Computed values

Calculations on Sb on Ge's site in Sn3GeO5 [P21] with r2SCAN, against HSE06's band edges yield a position of the defect's donor level below E_CBM of 1.88 eV, an acceptor ionization energy ΔE_A from the valence band edge of 0.45 eV and an ionisation energy of the defect's deepest level with respect to the closer band edge of 0.45 eV. Calculations on Na3Os4O12 [Im-3] with r2SCAN+rVV10 yield a formation enthalpy of -1.4 eV atom⁻¹. Calculations on SrSmAlO₄ [I4mm, #107] with r2SCAN+rVV10 yield a formation enthalpy of -3.5 eV atom⁻¹. Calculations on NbCuGa (302) [Amm2, #38] with DFT (r2SCAN) yield a surface formation energy of 2.1 J m⁻². Calculations on Mn₅Fe₂ [C2/m, #12] with DFT (r2SCAN) yield a compression modulus of 88 GPa. With HSE06+D3, we obtain for MgO [Fm-3m] a calculated lowest direct bandgap of 6.96 eV and a density of 3.74 g/cm^3. Measurements on it find a band gap of 7.8 eV (magnesia) and a density of 3581 kg/m³, or 3.581 g/cm³ (periclase, X-ray density). With DFT (r2SCAN), we obtain for NaPt4S8 [R-3m] a formation enthalpy of -0.5 eV atom⁻¹. Calculations on the (110) surface of TiCu3 [P4/nmm] with DFT (r2SCAN) yield a surface formation energy of 1.8 J m⁻². Calculations on ZrAsSe (011) [Immm, #71] with r2SCAN+rVV10 yield an E_vac − E_F of 5.1 eV. With r2SCAN+U, we obtain for NiV₂O₆ (nickel metavanadate) [C2/m, #12] a shear modulus μ of 40 GPa and a Young's modulus of 100 GPa. Calculations on Ca₃Ni₁₄Si [Cmmm, #65] with DFT (r2SCAN) yield a compression modulus of 142 GPa. With r2SCAN+rVV10, we obtain for Cu₂GaAlO₄ [P2/m, #10] a calculated lowest direct bandgap of 1.83 eV and a calculated energy gap including spin-orbit interaction of 1.80 eV. Experimentally, CuAl0.5Ga0.5O2 (alloy, R-3m) has a band gap of 2.84 eV (optical absorption). With RPBE, we obtain for the (131) surface of FeIr5 [Cmmm] (slab: large) a RPBE-calculated oxygen adsorption energy ΔE_O* of 0.50 eV. Calculations on half-Heusler yttrium palladium bismuthide (100) with DFT (r2SCAN) yield an E_vac − E_F of 3.5 eV. Calculations on Y₂MgCu₂ [P4/mbm, #127] with DFT (r2SCAN) yield an atomic volume of 22 A^3/atom. When it is measured, the volume is 21.76 Å³/atom (diffraction). With r2SCAN+rVV10, we obtain for Sc5Sb2Se [Pnma] a formation enthalpy of -1.1 eV atom⁻¹. With r2SCAN+rVV10, we obtain for RhSbTe [P213] a net magnetic moment μ of 0.0 μB per atom. Calculations on Ba₃Pt₈Tl (0001) [R3m, #160] with DFT (r2SCAN) yield a surface formation energy of 1.0 J m⁻². With r2SCAN+U, scaled to measurement, we obtain for SrMgF₄ (strontium magnesium fluoride) [Cmc2₁, #36] an E_em(Mn²⁺) from r²SCAN+U of 1.95 eV. With DFT (r2SCAN), we obtain for YCu₉Sn₂ (001) [P4/mbm, #127] (remark: on the Cu side of (001), next to Cu) an E_a(CO₂* dissociation, r2SCAN) of 0.84 eV, a kinetic barrier to dissociative adsorption of CO₂ gas with the r2SCAN meta-GGA of 0.518 eV, a final-state energy for CO₂ dissociation onto adjacent sites (r2SCAN) of 0.20 eV and a CO₂ dissociation TS energy (r2SCAN) of 0.52 eV. With the RPA on formation and cohesion (on r2SCAN's orbitals), we obtain for RuO3 [P6322] a random-phase-approximation (RPA) formation energy of -0.63 eV atom⁻¹ and a RPA cohesive energy of 4.12 eV atom⁻¹. With DFT (r2SCAN), we obtain for AcAl12 [I4/mmm] an atomic volume of 18 A^3/atom. Calculations on Cd₂ZnTe₃ [Cc, #9] with derived from HSE06, and from the study of doping limits (r2SCAN+rVV10, against HSE06's band edges) yield an energy difference between the n-type and p-type doping limits of 2.18 eV. Calculations on NiWO4 [P21/c] with r2SCAN+U+rVV10 yield a net magnetic moment μ of 0.0 μB per atom. With DFT (r2SCAN), we obtain for Sr2PdGe [Amm2] a formation enthalpy of -0.7 eV atom⁻¹. Calculations on Nb₂MoB₂ [P4/mbm, #127] with DFT (r2SCAN) yield a net magnetic moment μ of 0.0 μB per atom. With r2SCAN+rVV10, we obtain for Y₂Ga₃Ge [Pmm2, #25] a calculated band gap E_g of 0.0 eV. Calculations on CaPd [Pm3̄m, #221] with BEEF-vdW yield a net magnetic moment μ of 0.0 μB per atom. With DFT (r2SCAN), we obtain for MnGaAl₂ [P4₂/mnm, #136] a shear modulus μ of 70 GPa and a Young's modulus of 168 GPa. With DFT (r2SCAN), we obtain for Lu8Y7MoO18(O2)7 [Cm] a net magnetic moment μ of 0.1 μB per atom. With DFT (r2SCAN), we obtain for Pd₃Au₁₃ (001) [C2/m, #12] a surface formation energy of 1.1 J m⁻². With the filling of voids (a learned potential's choice of filling), we obtain for CuGaOS [P21/c] (element: Ag) a silver atoms accommodated per host formula unit of 1.